Sc$_2$(CN$_2$)$_3$ (space group #12) by HSE06 hybrid DFT → calculated bandgap energy 4.04 eV
NiFe$_2$SnS$_6$ (space group #164) by HSE06 hybrid DFT → calculated bandgap energy 1.15 eV
Na3PtH5 (space group Imm2) by r2SCAN meta-GGA → calculated bandgap energy 1.04 eV
Mg4Rh7As6 (space group Im-3m) by r2SCAN meta-GGA → calculated bandgap energy 0.00 eV
NiS$_3$ (space group #4) by DFT (PBE) → calculated bandgap energy 0.57 eV
ordered LiMg$_{0.5}$Zn$_{0.5}$As (space group #115) by HSE06 hybrid DFT → calculated bandgap energy 1.80 eV
Sr$_3$P$_2$S$_8$ (space group #8) by r²SCAN+rVV10 → calculated bandgap energy 2.04 eV
ordered AuIn$_{0.5}$Ga$_{0.5}$Se$_2$ (space group #23) by HSE06 hybrid DFT → calculated bandgap energy 1.59 eV
FeTaO$_4$ (space group #113) by HSE06 hybrid DFT → calculated bandgap energy 3.65 eV
Li$_2$ZrN$_2$ (space group #164) by HSE06 hybrid DFT → calculated bandgap energy 2.77 eV
NiCoSe$_2$ (space group #129) by r2SCAN meta-GGA → calculated bandgap energy 0.00 eV
Nb$_4$Rh$_3$B$_3$ (space group #221) by r2SCAN meta-GGA → calculated bandgap energy 0.00 eV
Ni(OH)$_2$ (space group #31) by HSE06 hybrid DFT → calculated bandgap energy 4.78 eV; vs experiment: Ni(OH)2 (P-3m1): optical gap 3.7 eV (approximate, p-type, discharged electrode material, optical absorption)
Y$_3$SiTe$_6$ (space group #66) by r2SCAN meta-GGA → calculated bandgap energy 0.95 eV
KGe$_3$AsS$_5$ (space group #1) by HSE06 hybrid DFT → calculated bandgap energy 2.14 eV
InCl (space group #225), start: HSE06 by GW (G0W0@HSE06) → calculated bandgap energy 2.84 eV
KPO$_3$ (space group #57) by HSE06 hybrid DFT → calculated bandgap energy 7.33 eV
Cs$_2$Pt$_3$S$_4$ (space group #69) by G0W0 with spin-orbit coupling → calculated bandgap energy 2.77 eV
MoCoP (space group #62) by DFT (PBE) → calculated bandgap energy 0.00 eV
LiMo2S4F (space group R-3m) by r2SCAN meta-GGA → calculated bandgap energy 1.26 eV
ZnMnSe$_2$ (space group #160) by HSE06 hybrid DFT → calculated bandgap energy 2.42 eV
PbScO$_2$F (space group #63) by HSE06 hybrid DFT → calculated bandgap energy 3.49 eV
K2ZnS2 (space group Ibam) by an optimally tuned hybrid with spin-orbit coupling → calculated bandgap energy 4.91 eV; vs experiment: optical gap 3.9 eV (powder, diffuse reflectance)
Ca$_2$SbI (space group #166) by HSE06 hybrid DFT → calculated bandgap energy 1.73 eV